NaLi7Zn4Ge4Se8S8 (space group P1)
functional: HSE06
calculated E_g^SOC: 2.91 eV

Cr4SeS3 (space group I4/mmm), face: (0 0 1)
functional: r2SCAN+rVV10
area-averaged γ of the equilibrium crystal shape (ECS): 0.69 J m-2
ECS flatness: 1
crystal elongation from the Wulff construction: 1.02
energy of formation for a particle 5 nanometres in size: -0.733 eV/atom
area fraction of {001} facets in the Wulff shape: 18 %

diiron nitride (Fe2N) (space group P-1)
functional: r2SCAN
modulus of rigidity: 78 GPa
Young's modulus: 204 GPa

potassium cuprate(III) (KCuO2) (space group Cmcm)
functional: r2SCAN
density: 3.24 g/cm3
decomposition energy (negative if stable): -82 meV per atom
energy of cohesion: 3.77 eV/atom

Ni2In3 (space group P-3m1), (11-20) surface, treated as non-magnetic
functional: r2SCAN
surface energy γ: 1.08 J m-2

barite (barium sulfate), ion: H, by: interstitial, directions: 1
functional: a learned potential (on structures that it relaxed and DFT didn't)
MLIP migration barrier of interstitial H along the lowest-energy path: 0.30 eV

Tl4BeAl4Si2S13 (space group I-4c2)
functional: r2SCAN
magnetization M: 0.00 μB/atom

indium phosphide (InP) (space group P4_2/mnm)
functional: PBEsol
V/N: 26.8 Å^3/atom
measured: InP (F-43m): volume 25.03 Å³/atom (diffraction)

CaMn2O4 (space group Fdd2), compare: structure
functional: LDA against the same structure relaxed again
E − E_ref (LDA, ref: lower-energy structure in the trial report): 52 meV per atom

manganese(II) chloride (MnCl2) (space group P-3m1)
functional: r2SCAN+rVV10
maximum magnetic moment on an individual atom: 4.44 μB
magnetization: 0.00 T
E(lowest non-FM order) − E(FM): -4 meV per magnetic atom

In2(CN2)3 (space group P312)
functional: r2SCANh
calculated E_g^dir: 2.44 eV
density: 3.78 g/cm3
decomposition energy (negative if stable): 25 meV per atom

PrNiSb (space group F-43m), (100) surface, treated as non-magnetic
functional: r2SCAN+rVV10
work function Φ: 3.39 eV

Ge4Te3Se (space group P3m1)
functional: r2SCAN
V/N: 28.6 Å^3/atom

Ti7Nb2C6Sb2 (space group C2/m)
functional: r2SCAN
K_0: 162 GPa

CoBi3 (space group P2_1/c), (031) surface
functional: r2SCAN+rVV10
work function Φ: 3.95 eV

Ga3AlSbAs3 (space group P3m1)
functional: r2SCAN+rVV10
modulus of rigidity: 42 GPa
Young's modulus: 105 GPa

Hf3Os2Pd2 (space group I4/mmm)
functional: r2SCAN
magnetization M: 0.00 μB/atom

Na2Ir(OH)6 (space group P-1)
functional: HSE06
calculated E_g^dir: 2.19 eV

ScNiAl (space group Imma)
functional: r2SCAN
root-mean-square band velocity at E_F: 4.44 10⁵ m/s

BaPd2Se3 (space group P4_12_12)
functional: HSE06
calculated E_g^dir: 1.50 eV
calculated E_g^SOC: 1.26 eV

NaAgScInO4 (space group P21/m)
functional: r2SCAN
calculated band gap E_g: 2.17 eV

Cd2Sn2As3P (space group C2)
functional: r2SCAN+rVV10
density: 5.47 g/cm3
decomposition energy (negative if stable): 2 meV per atom
energy of cohesion: 2.96 eV/atom

NaLi2In3Rh4F24 (space group R-3)
functional: HSE06
calculated band gap E_g: 3.62 eV

Mg2WMoN4 (space group P-6m2), (0001) surface
functional: r2SCAN
remark: may be polar
surface energy γ: 3.68 J m-2